Calculated properties

[PET-MAD-S 1.6 (machine-learned potential)] NbTaC2 (space group P4/mmm) (remark: without LO-TO splitting): highest zone-center phonon frequency = 515 cm⁻¹
[PET-MAD-S 1.6 (machine-learned potential)] rhombohedral Sb (remark: without LO-TO splitting): highest zone-center phonon frequency = 160 cm⁻¹ [lab value: highest zone-centre phonon = 150.8 cm⁻¹ (single crystal, 290 K, femtosecond pump-probe reflectivity)]
[DFT-LDA] ScGaAlInO6 (space group R3), +1.5% uniaxial strain along [0001] (remark: without LO-TO splitting): highest zone-center phonon frequency = 680 cm⁻¹
[MACE-MPA-0+D3(BJ) (machine-learned potential)] Al4PSb3 (space group Pmm2), (001) biaxial strain, ε = -1% (remark: without LO-TO splitting): highest zone-center phonon frequency = 392 cm⁻¹